{"formula": "fluorite CaF2", "case": "Mg on the Ca site, 1 of 16 replaced", "lab value": "undoped CaF2 (Fm-3m): band gap 12.1 eV (bulk)", "xc": "PBEsol+D3(BJ)", "calculated maximum bandgap in the neighbourhood of the Fermi energy [eV]": 7.017, "calculated E_LUMO − E_HOMO [eV]": 7.017}
{"formula": "CsC2N5", "sg": "C2/c", "case": "Ge substituting for C (3-fold site), 25% Ge", "xc": "r²SCAN", "calculated maximum bandgap in the neighbourhood of the Fermi energy [eV]": 2.764, "calculated E_LUMO − E_HOMO [eV]": 2.764}
{"formula": "Rb2MgCdF6", "sg": "Fm-3m, #225", "case": "Zn on the Cd site, 1 of 4 replaced", "xc": "LDA", "calculated maximum bandgap in the neighbourhood of the Fermi energy [eV]": 4.697, "calculated E_LUMO − E_HOMO [eV]": 4.697}
{"formula": "NiBiF5", "sg": "C2/c, #15", "xc": "HISS", "remark": "not the ground state", "calculated maximum bandgap in the neighbourhood of the Fermi energy [eV]": 6.063, "calculated E_LUMO − E_HOMO [eV]": 6.063, "highest spin magnetic moment among all atomic sites [μ_B]": 1.814}
{"formula": "K2CdCl4", "sg": "C2/m, #12", "case": "Br on the Cl site (next to 2 Cd), 1 of 16 replaced", "xc": "HSE06", "calculated maximum bandgap in the neighbourhood of the Fermi energy [eV]": 4.867, "calculated E_LUMO − E_HOMO [eV]": 4.867}
{"formula": "wakefieldite (YVO4)", "case": "Lu on the Y site, 1 of 6 replaced", "lab value": "undoped YVO4 (I41/amd): band gap 3.8 eV", "xc": "HISS", "calculated maximum bandgap in the neighbourhood of the Fermi energy [eV]": 5.309, "calculated E_LUMO − E_HOMO [eV]": 5.309}
{"formula": "Ba5Nb4O15", "sg": "P-3m1", "case": "Sb substituting for Nb (3-fold site), 1 in 4", "lab value": "undoped Ba5Nb4O15 (P-3m1): band gap 3.59 eV (powder, UV-vis diffuse reflectance)", "xc": "HSE06", "calculated maximum bandgap in the neighbourhood of the Fermi energy [eV]": 3.840, "calculated E_LUMO − E_HOMO [eV]": 3.840}
{"formula": "trirutile-type MgBi2O6", "case": "P on the Bi site, 1 of 8 replaced", "lab value": "undoped MgBi2O6 (trirutile, P42/mnm): band gap 1.66 eV (powder, UV-Vis diffuse reflectance)", "xc": "r²SCAN", "calculated maximum bandgap in the neighbourhood of the Fermi energy [eV]": 0.245, "calculated E_LUMO − E_HOMO [eV]": 0.000}